Simulation summary

formula  symmetry  case  theory  remark  result  observed
sinoite (Si₂N₂O)  -  (010) surface, thickness t = 11.0 Å  PBEsol+D3(BJ)  doubtful: it includes the strain energy of another functional's geometry  surface formation energy 2.55 J/m2  -
(101̄0)-oriented hexagonal MoN surface  P6₃/mmc  thickness t = 7.4 Å  MACE-MPA-0 (machine-learned potential)  -  surface formation energy 1.71 J/m2  -
rhombohedral Ge₇Si₃  R3m  neutral germanium vacancy (V_{Ge}) (site 5 of 7), 30-atom supercell, Si-rich conditions  LDA  doubtful: it includes the strain energy of another functional's geometry  formation enthalpy 2.80 eV  -
ZrGeSi4N8  Pm  -  r²SCAN+rVV10  doubtful: it includes the strain energy of another functional's geometry  alloy formation enthalpy from the Pm parent compounds GeSi₂N₄ and ZrSi₂N₄ 31.06 meV atom⁻¹  -
TiAl2  I41/amd  -  GGA-PBE  -  mean atomic volume 15.9 Å³ per atom  TiAl2 (Cmmm): volume = 16.09 Å³/atom (diffraction)
cubic ZrTi₃N₄  Pm3̄m  molybdenum on the zirconium site (Mo_{Zr}), 1/4 substitution  LAK  -  DOS near E_F (about ±0.4 eV) 0.428 states/eV per atom  -
phenacite-type Ge₃N₄  -  neutral nitrogen vacancy (V_{N}) (site 2 of 2), 28-atom supercell, Ge-rich conditions  GGA-PBEsol  -  formation enthalpy 2.31 eV  -
(100)-oriented orthorhombic Ru₃Ir surface  Imm2  thickness t = 6.7 Å  GGA-PBE  -  DOS near E_F (about ±0.2 eV) 1.292 states/eV per atom  -